Mn₃NbHg₈ (No. 156), at a pressure of 10 GPa
functional: DFT (r2SCAN)
average DOS within approximately ±0.4 eV of the Fermi level: 0.386 states/eV per atom
spin polarization P close to the Fermi level: -10.85 %
largest single-site spin moment (m_max): 4.270 Bohr magnetons

tetragonal U₃Si
functional: DFT (r2SCAN)
average DOS within approximately ±0.2 eV of the Fermi level: 1.847 states/eV per atom
ΔE relative to Pm3̄m: -34.12 meV per atom

Fe₂Co₂Sn (No. 166)
functional: PET-OMat-S (machine-learned potential)
bulk elastic modulus: 152 GPa

NaAlSe₂ (No. 122), -0.8% strain applied along the [110] axis
functional: hybrid DFT (HSE06)
volume per atom: 26 Å3/atom
experiment: unstrained NaAlSe2 (C2/c): volume = 24.88 Å³/atom (diffraction)

Mg2Ru2Ga3 (C2/m)
functional: PET-OMat-S (machine-learned potential)
remark: without LO-TO splitting
maximum zone-center phonon frequency (no LO-TO splitting): 279 cm^-1

Pd₂AuCuSn₄ (No. 164)
functional: PET-OMat-S (machine-learned potential)
ΔH_f: -0.3 eV atom⁻¹

C13H10N4O5 (C2)
functional: MACE-MPA-0+D3(BJ) (machine-learned potential)
volume per atom: 10 Å3/atom
experiment: volume = 9.89 Å³/atom (120 K, diffraction)

CaLaMg₄Cu₄ (No. 2)
functional: HSE12s
computed bandgap: 0.0 eV